First-principles data

At the DFT-r2SCAN level, Fe14CoAl (Cmmm) shows a magnetic moment of 2.39 μB per atom.
At the DFT-r2SCAN level, TiV₅W₃Ag (Pmma) shows a magnetic moment of 0.00 μB per atom.
At the DFT-r2SCAN level, Mg4Ga2N (I41/amd) shows a magnetic moment of 0.00 μB per atom.
At the DFT-r2SCAN level, Zn₃BeAlAsS₄ (P1) shows a magnetic moment of 0.00 μB per atom.
According to r2SCAN+U, Ni13IrO14 (R-3) has a magnetic moment of 0.04 μB per atom.
According to r2SCAN+rVV10, Cu₂NiCoTe₈ (P3̄m1) has a magnetic moment of 0.00 μB per atom.
In the lab, Co2FeSn (Fm-3m) shows a saturation moment per atom of 1.295 μB (film, 5 K, magnetometry). At the DFT-r2SCAN level, Heusler Co₂FeSn shows a magnetic moment of 1.50 μB per atom.
At the DFT-r2SCAN level, Y₅ZrAl₃Si₆ (Cmmm) shows a magnetic moment of 0.00 μB per atom.
According to DFT-r2SCAN, RbBaB3O6 (P6322) has a magnetic moment of 0.00 μB per atom.
According to r2SCAN+rVV10, La₄GaN₅ (Cmc2₁) has a magnetic moment of 0.00 μB per atom.
According to DFT-r2SCAN, Sc₃NiPt₂ (P3̄m1) has a magnetic moment of 0.00 μB per atom.
According to DFT-r2SCAN, HgTa₄S₈ (P6₃/mmc) has a magnetic moment of 0.00 μB per atom.
At the DFT-r2SCAN level, Pa2Ni9P (Pmmm) shows a magnetic moment of 0.00 μB per atom.
According to DFT-r2SCAN, TlAg2Zn2(AsO4)3 (I41/acd) has a magnetic moment of 0.00 μB per atom.
According to DFT-r2SCAN, Co₅Si₃ (Pbam) has a magnetic moment of 0.00 μB per atom.
At the DFT-r2SCAN level, Pt₃Sc₄GeO₁₄ (R3̄m) shows a magnetic moment of 0.00 μB per atom.